Computed values

With PBEsol, we obtain for Ni3Cu3Sn2 (space group Pmm2) an average DOS within approximately ±0.2 eV of the Fermi level of 0.549 states/eV per atom.

With PET-OMat-S (machine-learned potential), we obtain for B2 WMo (starting from the CsCl-type structure) a ΔH_f of -0.01 eV per atom.

With PBE, we obtain for Heusler Co2MnGa a cell parameter a of 5.716 Å, a D_calc of 8.626 g cm⁻³ and an average nearest-neighbor distance ⟨d_NN⟩ of 2.475 Å. In experiments on Co2MnGa (Fm-3m), a = 5.767 Å.

Calculations on TiSiGe (space group C2/m) (-1.2% biaxial strain in the (001) plane) with PBEsol yield an average DOS within approximately ±0.4 eV of the Fermi level of 0.320 states/eV per atom, an E_strained − E_unstrained of 3.961 meV/atom and an average in-plane stress (tensile positive) of -3.088 GPa.

With MACE-MPA-0 (machine-learned potential), we obtain for Ti2NbCN2 (space group P-3m1) ((0001) biaxial strain, ε = -1.5%) an E_strained − E_unstrained of 7.656 meV/atom and an average in-plane stress (tensile positive) of -8.292 GPa.

Calculations on Ti3MoSe4Te4 (space group P3m1) (in the W3MoSe4Te4 lattice) with rev-vdW-DF2 yield an average nearest-neighbor distance ⟨d_NN⟩ of 2.631 Å and an average Ti-site bond length (6 nearest neighbors) of 2.656 Å.

With r2SCAN, we obtain for La5Sb3 (space group P63/mcm) (on the lattice of La5Pb3) an average DOS within approximately ±0.4 eV of the Fermi level of 0.989 states/eV per atom.

With GFN1-xTB (tight binding), we obtain for BP (boron monophosphide) (space group Fmm2) a computed band-gap energy of 0.41 eV. In experiments on BP (zinc blende, F-43m), the band gap is 1.97 eV (single crystal, 298 K, indirect, electroluminescence).